Simulation summary

crystal; symmetry; method; remark; volume [Å^3/atom]; measured
SnSiO4; C2221; DFT-PBE; -; 17.5; -
V₂CdZnO₇; C2, #5; DFT-PBE; -; 13.5; -
cubic SrSnO3; Pm-3m; r2SCAN+D3(BJ); -; 13.3; SrSnO3 (Pnma): volume = 13.13 Å³/atom (diffraction)
ordered Al₀.₂₅Ga₀.₇₅Te₀.₅Se₀.₅; P3m1, #156; DFT (LDA); -; 26.2; -
wurtzite magnesium telluride; P6₃mc, #186; PET-OMAD-S+D3(BJ) (machine-learned potential); -; 32.0; volume = 32.42 Å³/atom (diffraction)
InTiO₃; R3c, #161; DFT-PBEsol; -; 11.4; -
YCl; R-3m; DFT (LDA); -; 25.5; -
Y₄P₃S; Pm-3m, #221; DFT-PBE; -; 22.3; -
Ga₂In₂As₃N; Fmm2, #42; DFT-PBEsol; -; 21.7; -
VNbN₂; P3m1, #156; DFT-PBE; -; 11.9; -
Sc2TaNbO8; I-4; DFT-r2SCAN; -; 11.0; -
PdNa₂C₂; P-3m1, #164; DFT-r2SCAN; -; 17.8; -
eta-Sn₄Au; Ccce, #68; DFT-PBEsol; -; 24.9; Sn4Au (Aea2): volume = 24.84 Å³/atom (diffraction)
Sn2GeC; P-4m2; DFT-PBEsol; -; 21.7; -
Ga6PN5; P31m; DFT-PBEsol; -; 12.6; -
SiGe7; R3; Tersoff (force field); -; 20.6; -
AgGaTe₂ (silver gallium ditelluride); I-42d, #122; DFT-PBEsol; -; 29.8; volume = 29.51 Å³/atom (diffraction)
ordered Ge₀.₂Si₀.₈; C2/m, #12; SevenNet-l3i5 (machine-learned potential); -; 21.0; -
Ga₄BAs₅; R3m, #160; DFT-PBE; -; 22.1; -
SrF2; Pnma; PET-MAD-S 1.6 (machine-learned potential); -; 14.8; SrF2 (Fm-3m): volume = 16.26 Å³/atom (diffraction)
ordered Ga₀.₅Al₀.₅Sb; Cm, #8; DFT-PBE; -; 23.8; -
TiRuO4; Cmmm; DFT-PBE; -; 10.8; -
α-platinic oxide; P6₃mc, #186; MACE-MPA-0+D3(BJ) (machine-learned potential); -; 12.2; -
PdNiSi4; R-3m; SevenNet-0 (machine-learned potential); doubtful: it relaxed to a cell whose proportions differ from the given one's by over 8%; 14.7; -